| crystal | symmetry | system | theory | remark | result | measured |
|---|---|---|---|---|---|---|
| SrCuCrS3 | P21/m | magnetic ordering: 90° spiral | HSE | - | largest on-site spin moment 2.936 μB | - |
| FePtCu | Imm2 | spins parallel | r²SCAN | - | net spin moment 1.17 μ_B/atom | - |
| Mg2Y3 | P4/mmm | P = 3 GPa | HSE | - | DOS within ~0.2 eV of E_F 0.796 states/eV per atom | - |
| tetragonal TlS | I4/mcm | - | MACE-MPA-0 (machine-learned potential) | - | average volume per atom 28.1 Å3/atom | volume 25.76 Å³/atom (diffraction) |
| UH2O4 | Cmce | +3% biaxial strain in the (100) plane | PBEsol+U+SOC | - | computed band gap 2.69 eV | - |
| TiRh7 | Fm-3m | (110) biaxial strain, ε_∥ = +2%, ε_⊥ = 0 | GGA-PBEsol | - | computed band gap 0.00 eV | - |
| Cs2NpBr6 | Fm-3m | - | r²SCAN | doubtful: the cell isn't fully relaxed | E_form -2.01 eV atom⁻¹ | formation enthalpy -1.937 eV/atom (298.15 K, selected value of the NEA critical review) |
| Rh2RuAl4 | R3m | (0001) plane strained biaxially by -1% | PET-OMat-S (machine-learned potential) | - | strain energy 2.759 meV/atom; mean biaxial stress (tension positive) -3.107 GPa | - |
| CaTiBr5 | C2/c | - | N12 | doubtful | effective mass of electrons 3.64 m_0 | - |
| Ba4Hg2AsP3 | P1 | P1 order with 38% unlike pairs | r²SCAN | - | total energy with respect to the Cm configuration with 44% unlike-atom pairs 2.669 meV/atom | - |
| RbK4AgAs2 | R-3m | - | MACE-MPA-0 (machine-learned potential) | - | E_form -0.35 eV atom⁻¹ | - |
| SbTe3 | Cmcm | - | BEEF-vdW | - | average volume per atom 34.0 Å3/atom | - |
| NaBe2Zn2P3 | R3m | R3m ordering, 67% unlike pairs | GGA-PBEsol | - | aggregate compressional wave velocity V_P 5.716 km/s; transverse elastic wave velocity in the polycrystal 3.314 km/s; elastic-constant Debye temperature T_D 431.9 K | - |
| post-perovskite MgSiO3 | - | (001) plane strained biaxially by -2% | HSE | - | computed band gap 7.51 eV | unstrained MgSiO3 (enstatite, Pbca): band gap 8.8 eV (300 K, normal-incidence specular reflectance) |
| Zr3CrAl2C2 | P3m1 | - | HSE | doubtful | E_form -0.54 eV atom⁻¹ | - |
| Ni9ZnSn2 | P4/mmm | - | GGA-PBEsol | - | transverse elastic wave velocity in the polycrystal 2.908 km/s; elastic-constant Debye temperature T_D 424.0 K | - |